Task: estimate the PET-OMAD-S (machine-learned potential) result for SrAuSn3 (I4mm).
Answer: lowest ω_opt(Γ) (< 0 if imaginary) 29.94 cm^-1

Q: What does TM give for MgAl2Se4 (I-42m) ((001) in-plane biaxial strain of +3%)?
A: The average volume per atom is 25.2 Å³ per atom.

Q: What does DFT-r2SCAN give for Al2SSe2 (Cc) (+2% biaxial strain in the (010) plane)?
A: The length of lattice vector a is 11.88 Å, the unit-cell parameter b is 6.572 Å, the c is 7.509 Å, the volumetric mass density is 3.231 g cm⁻³, the average nearest-neighbor distance ⟨dNN⟩ is 2.288 Å and the minimum first-shell distance around Se is 2.435 Å.

Task: estimate the r²SCAN-L result for ZrTi3N2S2 (P3m1).
Answer: ΔEf -1.71 eV/atom

Q: What does DD-r²SCANH give for Sn3NO4F3 (R3)?
A: The calculated minimum direct energy gap is 3.987 eV.

Q: What does r²SCAN-L give for Ge2PtSe3S3 (Cm) (remark: doubtful: it includes the strain energy of another functional's geometry)?
A: The ΔEf is -0.31 eV/atom.

Q: What does DFT-HSE06 give for GaAl4As3Sb2 (R3m)?
A: The calculated band gap Eg is 1.20 eV.

Q: What does AM05 give for LaAgMo2O8 (I-4) (at 10 GPa)?
A: The calculated band gap Eg is 2.15 eV.

Q: What does DFT-PBEsol give for Zn2PbO4 (Fd-3m)?
A: The average volume per atom is 12.1 Å³ per atom.

Task: estimate the DFT-r2SCAN result for MgZnO2 (Pmn21) (-0.8% biaxial strain in the (001) plane).
Answer: average volume per atom 12.3 Å³ per atom

Task: estimate the WC result for BaLa2Ag3 (P4/mmm).
Answer: density of states N(E) averaged over approximately EF ± 0.2 eV 0.959 states/eV per atom

Task: estimate the DSH result for Cu4TiTe4 (I-42m) (at 4 GPa).
Answer: calculated band gap Eg 1.76 eV

Q: What does vdW-DF2 give for CaScZn4 (Pmmm) ((001) in-plane biaxial strain of -2%)?
A: The average volume per atom is 20.0 Å³ per atom.

Task: estimate the r²SCAN+D3(BJ) result for SnCl3Br (Pmn2_1) (at 4.5 GPa) (remark: without LO-TO splitting).
Answer: ω_max(Γ) 402 cm^-1

Q: What does LAK give for Y2S (P4/nmm)?
A: The density of states N(E) averaged over approximately EF ± 0.2 eV is 0.640 states/eV per atom.

Q: What does r²SCAN+rVV10 give for WF3 (C2/m) (+2.4% biaxial strain in the (001) plane) (remark: without LO-TO splitting)?
A: The ω_max(Γ) is 590 cm^-1.

Task: estimate the DFT-PBEsol result for SnCd4Se2Te3 (R3m) (remark: without LO-TO splitting).
Answer: ω_max(Γ) 155 cm^-1

Q: What does DFT-r2SCAN give for ZnIn2S2Se2 (P1)?
A: The directional harmonic mean hole mass ⟨1/mh*⟩⁻¹ is 0.392 m₀.

Q: What does SG4 give for Zn2ScAl3O8 (R-3m)?
A: The directional harmonic mean hole mass ⟨1/mh*⟩⁻¹ is 1.313 m₀.

Task: estimate the r²SCAN+D3(BJ) result for Mo3S4SeTe (Cm) (at 2 GPa).
Answer: length of lattice vector a 12.68 Å, unit-cell parameter b 3.235 Å, c 9.800 Å, volumetric mass density 6.088 g cm⁻³, average nearest-neighbor distance ⟨dNN⟩ 2.437 Å and minimum first-shell distance around Mo 2.381 Å

Q: What does DFT-HSE06 give for SrAl2Te4 (I422)?
A: The calculated band gap Eg is 2.21 eV.

Q: What does DFT-HSE06 give for Hg3Zn4Se7 (R3)?
A: The ΔEf is -0.63 eV/atom.

Task: estimate the DFT-HSE06 result for In2AlGaS4 (C2) (remark: doubtful: it includes the strain energy of another functional's geometry).
Answer: energy of mixing ΔE_mix (reference states: InAlS2 and InGaS2, both in space group P-1) 1.127 meV per atom

Q: What does r²SCAN+SOC give for NbVPd2 (P4/mmm)?
A: The average volume per atom is 15.0 Å³ per atom.

Task: estimate the DFT-r2SCAN result for CoNiW2As4 (P-3m1).
Answer: ΔEf -0.13 eV/atom

Q: What does PET-MAD-S 1.6 (machine-learned potential) give for Hf2ZrVN4 (Pmm2)?
A: The Voigt–Reuss–Hill shear modulus is 171.2 GPa, the Hill Young's modulus EH is 418.1 GPa, the Voigt-Reuss-Hill Poisson ratio ν_VRH is 0.221, the polycrystalline P-wave velocity is 6.748 km s⁻¹, the aggregate shear-wave velocity VS is 4.039 km s⁻¹ and the elastic-constant Debye temperature TD is 598.7 K.

Task: estimate the DFT-HSE06 result for L12 FePd3 (at 7.5 GPa).
Answer: lowest ω_opt(Γ) (< 0 if imaginary) 145.6 cm^-1

Task: estimate the MACE-MPA-0 (machine-learned potential) result for ScRuGa (Cmcm).
Answer: compression modulus 89 GPa

Task: estimate the DFT-r2SCAN result for Ba3STe2 (P-3m1).
Answer: directional harmonic mean hole mass ⟨1/mh*⟩⁻¹ 0.510 m₀

Task: estimate the DFT (LDA) result for CoGaSn (F-43m).
Answer: average volume per atom 16.2 Å³ per atom

Task: estimate the DFT-HSE06 result for In4PN3 (Cm).
Answer: calculated band gap Eg 0.00 eV

Task: estimate the HISS result for SbTaO4 (I4_1/a).
Answer: average volume per atom 12.5 Å³ per atom
As measured, SbTaO4 (Pnna) has a volume of 13.37 Å³/atom (diffraction).